With CAM-B3LYP, we obtain for AgZnCdAlS₄ in I-4, No. 82 a calculated bandgap of 5.5 eV.

With GGA-PBEsol, we obtain for the (1 1 0) facet of Ba₅Sr₄Mg in P4/mmm, No. 123 (9.2 Å film) a calculated bandgap of 0.0 eV.

Calculations on the (0001) facet of hexagonal YH₃O₃ in P6₃/m, No. 176 (8.7 Å film) with HSE yield a calculated bandgap of 5.4 eV.

Calculations on the (1 1 0) facet of PbSbO₂I in P2₁/m, No. 11 (11.0 Å film) with HSE yield a calculated bandgap of 3.2 eV. In the lab, bulk PbSbO2I (alloy, I4/mmm) shows a band gap of 2.48 eV (UV/Vis diffuse reflectance).

With PBEsol+D3(BJ), we obtain for the (10-10) facet of cesium magnesium tribromide (CsMgBr₃) in P6₃/mmc, No. 194 (6.5 Å film) a calculated bandgap of 4.7 eV.

Calculations on the (0 1 0) facet of Cd₂HgSe₂Te in Cm, No. 8 (4.4 Å film) with HISS yield a calculated bandgap of 2.8 eV.

With HISS, we obtain for the (1 1 0) facet of ScHf₄Zn₅ in P4/mmm, No. 123 (9.2 Å film) a calculated bandgap of 0.0 eV.

With HSE, we obtain for SrLaAgTe₃ in P2₁/m, No. 11 a calculated bandgap of 1.5 eV.

Calculations on the (0 0 1) facet of YbNi₄As₂ in P4₂/mnm, No. 136 (5.5 Å film) with HSE yield a calculated bandgap of 0.0 eV. Experimentally, bulk YbNi4As2 (P42/mnm) has a band gap of 0 eV (a metal, no gap).

With HISS, we obtain for AlSnO₃ in P-31m, No. 162 a calculated bandgap of 4.3 eV.

With HSEsol, we obtain for CrNi₅Zn₄ in P4/mmm, No. 123 a calculated bandgap of 0.0 eV.

Calculations on Ba2ZrTaO6 in Fm-3m with LAK yield a calculated bandgap of 0.0 eV.